First-principles data

1. LiCd2GaSe4 [I-42m]: MACE-MPA-0 (machine-learned potential) cell volume per atom 27.1 Å³/atom
2. CaLa2Te3 [P-3m1], neutral La-on-Ca antisite, 24-atom cell, from the pure elements: HSE (remark: doubtful: it includes the strain energy of another functional's geometry) formation energy 0.12 eV
3. AlAsIn4P3Sb [Cm]: MACE-MPA-0 (machine-learned potential) polycrystalline longitudinal elastic wave velocity v_l 4.537 km s⁻¹, transverse elastic wave velocity in the polycrystal 2.357 km s⁻¹, Θ_D (elastic) 260.3 K
4. CuScSe4Zr [Imma], Cd_Sc defect, sublattice concentration 1/4: HSE energy of substitution 4.61 eV
5. Br5InK4 [I4/m]: MACE-MPA-0 (machine-learned potential) cell volume per atom 37.9 Å³/atom
6. Cl2MnO2Sn2 [C2/m]: HSEsol (remark: not the ground state) electron effective mass 0.41 m_0
7. Cu15Ni [P-6m2], neutral V_Cu defect (site 1 of 5), periodic cell with 48 atoms: SOGGA11 N(E) within ~0.4 eV of E_F 0.386 states/eV per atom
8. fluorite-type PtAl2 [Fm-3m], Bi substituting for Pt, 1 in 16: r2SCAN+SOC N(E) within ~0.4 eV of E_F 0.348 states/eV per atom
9. A15 Cr3Pt [Pm-3n]: r²SCAN lattice constant a 4.636 Å [measured: a = 4.712 Å (diffraction)]
10. MoTa2W5 [Pbam], neutral V_Ta defect, periodic cell with 32 atoms: r²SCAN N(E) within ~0.4 eV of E_F 0.531 states/eV per atom
11. Sc3Si [Pnma]: HSE (remark: doubtful: it includes the strain energy of another functional's geometry) formation energy from the elements -0.53 eV per atom
12. BiGaHf2Ni2(100) surface [I-42d], 8.5 Å thick layer: r²SCAN surface energy per unit area 1.84 J m⁻²
13. BaCaBi [P4/nmm]: GGA-PBEsol N(E) within ~0.4 eV of E_F 1.183 states/eV per atom, Voigt–Reuss–Hill shear modulus 8.74 GPa, aggregate Young's modulus Y (VRH) 23.70 GPa, elastic tensor component C11 42.20 GPa, elastic tensor component C12 18.96 GPa, elastic tensor component C13 18.43 GPa
14. As2Ga3Sb [Cmc2_1]: r2SCAN+rVV10 cell volume per atom 24.4 Å³/atom
15. MgSc3Fe8 [R3m], neutral Sc vacancy (next to 12 Fe and 4 Sc), 36-atom cell: r²SCAN N(E) within ~0.4 eV of E_F 0.831 states/eV per atom, spin polarization near the Fermi level -58.16 %, M_tot per cell 50.63 μB, maximum local spin moment 2.700 μB
16. Ga2InP3(100) surface [C2], 5.9 Å thick layer: HSE surface energy per unit area 0.83 J m⁻²
17. Ag4Sc(110) surface [I4/m], 9.2 Å thick layer: r²SCAN work function φ 4.14 eV
18. Nb4O5(001) surface [P4_2/nmc], 9.6 Å thick layer: SG4 work function φ 3.96 eV
19. Mo3ReS10Ta [Cm], 2D sheet, thickness 1 layer: r2SCAN+D3(BJ) average nearest-neighbor distance 2.400 Å, distance between the outermost atomic planes 3.162 Å, lattice constant a 3.192 Å, lattice parameter b 27.54 Å
20. Fe2Si4Zr3 [C2/m]: SevenNet-0 (machine-learned potential) (remark: without LO-TO splitting) highest Γ-point phonon frequency 437 1/cm
21. CoH3Lu [Cmcm]: GGA-PBEsol (remark: without LO-TO splitting) highest Γ-point phonon frequency 1687 1/cm
22. CdMg6O8Zn [C2/m], N_O defect (site 3 of 4), 12.5% N substitution: DFT-LDA (remark: doubtful: the moment doesn't fit the electron count, so bands are partly filled on this k-mesh) M_tot per cell 0.750 μB, maximum local spin moment 0.500 μB
23. VNi2Si3 [R3m], As substituting for Si (site 2 of 3), 1 in 12: GGA-PBEsol energy of substitution 0.77 eV
24. Bi2Sb2Te3 [R-3m], (11-20) surface, 8.7 Å film: GGA-PBEsol surface energy per unit area 0.42 J m⁻²